Simulation summary

Formula	Symmetry	System	Theory	Remark	Result	lab value
monoclinic aluminum niobate	-	-	r2SCAN meta-GGA	-	computed maximum bandgap in the neighbourhood of the Fermi energy 4.026 eV; computed occupied-unoccupied gap 4.026 eV	-
Na2PtI6	R-3	sheet, 1 layer	optB86b-vdW	-	computed band gap 1.45 eV	-
stannite Cu2HgGeS4	I-42m	Ta substituting for Ge, 1 in 4	r2SCAN meta-GGA	-	unit cell dimension a 5.561 angstrom; cell length c 10.44 angstrom; mean distance between the dopant and its 4 nearest neighbours 2.306 angstrom; relative change in volume per atom 1.362 %	-
Ca5Mg4Al	P4/mmm	neutral Ca vacancy (site 1 of 3), 40-atom cell, from the pure elements	DFT-LDA	doubtful: it includes the strain energy of another functional's geometry	defect formation enthalpy ΔH_f 1.54 eV	-
anti-ThCr2Si2-type BiLa2O2	-	substitutional calcium on the bismuth site (Ca_Bi), site fraction 1/5	r2SCAN meta-GGA	-	density of states within about 0.4 eV of the Fermi energy 0.075 states/eV per atom	-
Sc2FeSiGe	Imm2, No. 44	-	HSE06 hybrid DFT	doubtful: it includes the strain energy of another functional's geometry	mixing energy relative to FeSc2Si2 and FeSc2Ge2 in the Immm structure 115.2 meV atom⁻¹	-
Ni3Fe2Mn	P4/mmm, No. 123	substitutional copper on the nickel site (Cu_Ni) (site 3 of 4), with 16.7% copper	mTASK	-	density of states within about 0.4 eV of the Fermi energy 0.514 states/eV per atom; spin polarization P close to the Fermi level -53.36 %; net spin magnetic moment per cell 22.78 Bohr magnetons; maximum atom-resolved spin moment 3.786 Bohr magnetons	-
Zn2Pt2PdO8	C2, No. 5	-	MACE-MPA-0 (machine-learned potential)	-	shear modulus (VRH average) 26.76 GPa; modulus of elasticity (Hill average) 74.82 GPa; Γ-point frequency of the computational cell's topmost phonon branch 605.1 cm-1; mixing energy relative to Pd3Zn2O8 and Pt3Zn2O8 in the C2/m structure -1.679 meV atom⁻¹; isotropic Poisson ratio (VRH) 0.398; longitudinal wave velocity of the polycrystalline aggregate 4.425 km/s	-
BiGaNi2Ti2	I-42d, No. 122	-	SevenNet-l3i5 (machine-learned potential)	-	volume 17.3 Å³ per atom	-
calcium tungstate	I4_1/a, No. 88	-	r2SCAN meta-GGA	-	volume 13.1 Å³ per atom	volume = 13.04 Å³/atom (298 K, diffraction)
(010) Sc6Sb5Te surface	C2/m, No. 12	d_slab = 18.5 Å	DFT (PBEsol)	-	density of states within about 0.2 eV of the Fermi energy 0.385 states/eV per atom	-
fergusonite YNbO4	C2/c	Re substituting for Y, 1 in 8	DD-RSH-CAM	-	computed occupied-unoccupied gap 2.576 eV; net spin magnetic moment per cell 2 Bohr magnetons; maximum atom-resolved spin moment 1.288 Bohr magnetons	-